Simulation summary

Experiment gives HgIn2Te4 (I-4) a volume of 33.81 Å³/atom (diffraction). With r2SCAN, we obtain for HgIn2Te4 (I-42m) a volume of 36.0 Å³/atom. Calculations on kesterite Cu2ZnGeS4 (I-4) with vdW-DF-cx yield a ΔHf of -0.48 eV per atom. As measured, BaSe (Fm-3m) has a zone-centre LO phonon of 156 cm⁻¹. Calculations on rock-salt barium monoselenide with r2SCAN yield an ω_max(Γ) with LO-TO splitting of 172 cm⁻¹ and a zone-center LO phonon frequency of 172 cm⁻¹. As measured, BN (F-43m) has a band gap of 6.4 eV (zincblende, 300 K). Calculations on zinc-blende boron nitride with vdW-DF3-opt2 yield a calculated energy band gap of 4.51 eV. Experiment gives AuSn4 (Aea2) a volume of 24.84 Å³/atom (diffraction). With LDA, we obtain for eta-AuSn4 (Ccce) a volume of 24.2 Å³/atom. In experiments on Cd3P2 (Pn-3m), the volume is 22.25 Å³/atom (diffraction). With rVV10, we obtain for alpha-Cd3P2 (P42/nmc) a volume of 24.8 Å³/atom. Calculations on pyrochlore ytterbium dititanate with r2SCANh yield a ΔHf of -3.54 eV per atom. With PBE0, we obtain for orthorhombic Ba2SmInSe5 (Cmc21) (remark: 4f levels left out) a calculated energy band gap of 2.69 eV. With PBE0, we obtain for ilmenite-type nickel titanium trioxide an ω_max(Γ) with LO-TO splitting of 796 cm⁻¹. In the lab, TiO2 (I41/amd) shows a = 3.78, c = 9.52 Å (anatase). With PBE, we obtain for anatase titanium(IV) oxide (I41/amd) an a-axis length of 3.799 Å and a unit cell dimension c of 9.701 Å. Experiment gives TbVO4 (I41/amd) a bulk modulus of 122 GPa (zircon, powder, 300 K, high-pressure synchrotron XRD). With r2SCAN, we obtain for zircon terbium orthovanadate a bulk modulus K of 142 GPa. With r2SCAN0, we obtain for chalcopyrite zinc tin diphosphide (remark: the highest polar mode's) a transverse optical phonon frequency at the Γ point of 372 cm⁻¹.